We ran DFT-PBEsol on CdBeSSe (Pmn21) and found that its atomic volume is 20 Å^3/atom. We ran PET-OMat-S (machine-learned potential) on tetragonal ZrAgGa₅ (P4/mmm) and found that its G_VRH is 19.71 GPa, its E_VRH is 54.43 GPa, its C11 is 108.9 GPa, its C12 is 42.77 GPa, its C13 is 70.79 GPa and its C33 is 105.8 GPa. When rhombohedral AgGeP (R3m) is calculated with BEEF-vdW, the atomic volume is 23 Å^3/atom. When Rb2Ga2Br5Cl (P1) is calculated with DFT-r2SCAN, the static k value is 6. We ran DFT-HSE06 on tetragonal In₄SbPBi₂ (I-4) and found that its atomic volume is 34 Å^3/atom. We ran MACE-MPA-0 (machine-learned potential) on tetragonal MgY₂ZrN₄ (I-42m) and found that its atomic volume is 17 Å^3/atom. We ran SevenNet-l3i5 (machine-learned potential) on monoclinic Pt₈AgAu (P2/m) and found that its lowest Γ-point phonon frequency excluding acoustic modes (imaginary reported as negative) is 39.61 1/cm. When tetragonal YC2 (I4/mmm) (+2% uniaxial strain along [110]) is calculated with N12, the N(E) within ~0.2 eV of EF is 0.258 states/eV per atom, the mean Fermi speed is 9.180 10⁵ m/s, the elastic strain energy is 3.414 meV/atom and the uniaxial stress (+ tensile, − compressive) is 3.862 GPa. When cubic CaLaCuGa (F-43m) is calculated with mBEEF, the N(E) within ~0.2 eV of EF is 0.660 states/eV per atom and the mean Fermi speed is 4.490 10⁵ m/s. When hexagonal YHCl₂ (P6₃/mmc) is calculated with optB88-vdW, the reciprocal of the direction-averaged inverse hole effective mass is 1.436 m_0, the G_VRH is 20.06 GPa, the E_VRH is 50.00 GPa, the C11 is 112.7 GPa and the C12 is 28.47 GPa. We ran DFT-PBEsol on hexagonal InGaScP₃ (P6₃mc) (remark: doubtful) and found that its static k value is 14. When wurtzite BeTe (P63mc) (-0.75% biaxial strain in the (11-20) plane) is calculated with PET-OMat-S (machine-learned potential), the atomic volume is 22 Å^3/atom. When tetragonal Cs₅AuSOSe (P4mm) is calculated with WC (remark: doubtful: it includes the strain energy of another functional's geometry), the mixing enthalpy with respect to P4/mmm Cs₅AuO₂Se and P4/mmm Cs₅AuS₂Se is -6.672 meV/atom. We ran DFT-HSE06 on ScNb3 (P63/mmc) and found that its N(E) within ~0.2 eV of EF is 0.792 states/eV per atom. We ran r2SCAN+D3(BJ) on α-Bi₂SeO₅ (+4.5% biaxial strain in the (001) plane) and found that its elastic strain energy is 13.97 meV/atom and its direction-averaged in-plane stress σip (positive for tension) is 2.684 GPa. When Heusler TiCo₂Sn is calculated with PBEsol+SOC, the N(E) within ~0.2 eV of EF is 0.391 states/eV per atom, the max. atomic spin moment ms is 1.029 μ_B and the largest absolute orbital contribution to an atom's magnetic moment is 0.039 μ_B. In the lab, TiCo2Sn (Fm-3m) shows an ordered moment of 1.03 μB (for Co, Moment per Co).